First-principles data

According to DFT (PBE), InGaMgO4 [R3m] (remark: without LO-TO splitting) has a highest Γ-point phonon frequency of 624 1/cm. According to MACE-MPA-0 (machine-learned potential), SnSi3Ge4 [P-43m, no. 215] has a cell volume per atom of 23.2 Å3/atom. At the PW91 level, CdCoO3 [Pm-3m, no. 221] (remark: doubtful: it includes the strain energy of another functional's geometry) shows an energy difference ΔE with respect to the P4/mmm phase of 9.09 meV atom⁻¹. At the DFT (PBE) level, GeS [R3m] shows a B0 of 38 GPa. In experiments on GeS (alpha-SnS type, Pnma), the bulk modulus is 40.7 GPa. According to DFT (PBEsol), t-hafnium dioxide has a cell volume per atom of 10.9 Å3/atom. As measured, HfO2 (P21/c) has a volume of 11.53 Å³/atom (diffraction). At the WC level, In (indium metal) [I-43d, no. 220] shows an electronic density of states near the Fermi level (within about 0.2 eV) of 0.523 states/eV per atom. At the WC level, Ga2PSb [P4/mmm, no. 123] shows an enthalpy of formation of 0.08 eV/atom. At the DFT (PBE) level, B1 potassium iodide (at 4 GPa) shows a cell volume per atom of 36.9 Å3/atom. In the lab, KI (Fm-3m) at ambient pressure shows a volume of 43.78 Å³/atom (diffraction). At the DFT-LDA level, WTiO4 [Cmmm, no. 65] (uniaxial [100] strain of +4.5%) shows an electronic density of states near the Fermi level (within about 0.2 eV) of 0.639 states/eV per atom. At the DFT (PBE) level, NaSb [P2_1/c, no. 14] (uniaxial [100] strain of +1.5%) shows a distance from Sb to its farthest first-shell neighbor of 3.432 Å and a mean transverse normal strain of -0.494 %. At the DFT (PBEsol) level, KH2PO3S [Cm, no. 8] ((100) biaxial strain, ε = +1%) shows an electron band mass of 0.45 mₑ. According to PET-MAD-S 1.6 (machine-learned potential), WC-type hafnium mononitride (at 5 GPa) has a cell volume per atom of 11.5 Å3/atom. In experiments on HfN (Fm-3m) at ambient pressure, the volume is 11.53 Å³/atom (diffraction).